First-principles data

Formula & Space group & Functional & ΔH$_{f}$ [eV/atom] & experiment \\
\hline
rhombohedral ZnRb$_{4}$P$_{2}$ & R-3m & r2SCAN+rVV10 & -0.49 & - \\
PbWSiN4 & P63 & DFT (r2SCAN) & -0.53 & - \\
orthorhombic ErSCl & Pmmn & r2SCAN+rVV10 & -2.55 & - \\
YInBi2 & P21/m & r2SCAN+rVV10 & -0.55 & - \\
monoclinic Pd$_{4}$Lu$_{5}$La$_{3}$ & Pm & DFT (r2SCAN) & -0.61 & - \\
corundum-type Nb$_{2}$Mg$_{4}$O$_{9}$ & - & hybrid DFT (HSE06) & -2.84 & formation enthalpy = -4424 kJ/mol (powder, DSC heat of reaction of MgO with Nb2O5) \\
Sc2ZrTe3 & R-3m & r2SCAN+rVV10 & -1.19 & - \\
trigonal TiSeS & P-3m1 & r2SCAN+rVV10 & -1.41 & - \\
cubic Ta$_{2}$BaO$_{6}$ & Fm-3m & DFT (r2SCAN) & -3.21 & - \\
In2GeSe & I-42d & hybrid DFT (HSE06) & -0.30 & - \\
hexagonal CuSrBSe$_{3}$ & P6$_{3}$/m & hybrid DFT (HSE06) & -0.87 & - \\
hexagonal FeYO$_{3}$ & P6$_{3}$cm & r2SCAN+U & -2.85 & - \\
monoclinic Zn$_{7}$O$_{6}$S & C2 & DFT (r2SCAN) & -1.50 & - \\
orthorhombic VTa$_{3}$C$_{4}$ & Cmmm & DFT (r2SCAN) & -0.64 & - \\
Fe2CrWN4 & Cmcm & DFT (r2SCAN) & -0.44 & - \\
AuVO3 & Fmmm & DFT (r2SCAN) & -1.68 & - \\
monoclinic In$_{4}$Se$_{5}$ & C2 & r2SCAN+rVV10 & -0.66 & - \\
tetragonal PdCs$_{4}$ & I4/mmm & r2SCAN+rVV10 & 0.11 & - \\
monoclinic ZrK$_{4}$Te$_{4}$ & P2$_{1}$/c & DFT (r2SCAN) & -1.24 & - \\
trigonal In$_{4}$ZnLi$_{2}$Se$_{4}$S$_{2}$ & P-3m1 & r2SCAN+rVV10 & -0.87 & - \\
Cs2ThNi6P6 & I4/mmm & DFT (r2SCAN) & -0.72 & - \\
orthorhombic GeOsS & Pmn2$_{1}$ & r2SCAN+rVV10 & -0.33 & - \\
tetragonal CaLi$_{2}$SiTe$_{4}$ & I-42m & r2SCAN+rVV10 & -0.92 & - \\
monoclinic Nb$_{2}$Mg$_{3}$N$_{5}$ & C2/m & DFT (r2SCAN) & -1.22 & - \\